{"compound": "zinc-blende cadmium sulphide", "method": "B3LYP", "a [angstrom]": 5.974, "observed": "a = 5.83 Å (zincblende, 300 K)"}
{"compound": "monoclinic dimolybdenum trisulfide", "space_group": "P21/m", "method": "vdW-DF3-opt2", "a [angstrom]": 6.096, "b lattice parameter [angstrom]": 3.185, "c [angstrom]": 8.603, "interaxial angle β [deg]": 102.54}
{"compound": "diaspore (aluminium oxyhydroxide)", "method": "r2SCAN", "a [angstrom]": 9.406, "b lattice parameter [angstrom]": 2.840, "c [angstrom]": 4.393, "observed": "a = 9.421, b = 2.845, c = 4.401 Å (diffraction, on the paper's own axes)"}
{"compound": "TlBiTe2", "space_group": "R-3m", "method": "revTPSS", "a [angstrom]": 4.519, "c [angstrom]": 23.681, "observed": "a = 4.526, c = 23.116 Å (CsCl2I type)"}